First-principles data

[r2SCAN meta-GGA] HfTi3Si8 (space group Amm2), +6.75% shear strain between [100] and [010]: average nearest-neighbor distance = 2.444 Å, minimum distance from Ti to its nearest neighbors = 2.501 Å, largest Ti–ligand distance in the first coordination shell = 2.937 Å
[PBE+D3(BJ)] AuGaO2 (space group P4mm): atomic volume = 13 A^3/atom
[DFT (PBEsol)] AlO6ScY2 (space group R3): theoretical minimum direct band gap = 4.652 eV
[DFT (PBEsol)] CW2 (space group P-31m): DOS near E_F (about ±0.2 eV) = 0.549 states/eV per atom, isotropic shear modulus μ (Hill approximation) = 183.5 GPa, E_VRH = 470.1 GPa, energy difference ΔE with respect to the Pbcn phase = 15.20 meV per atom, ν_H = 0.281, longitudinal sound velocity v_l (polycrystalline) = 5.945 km/s; vs expt.: Young's modulus = 444 GPa (polycrystal, extrapolated to zero porosity from the density dependence), Poisson's ratio = 0.286 (polycrystal)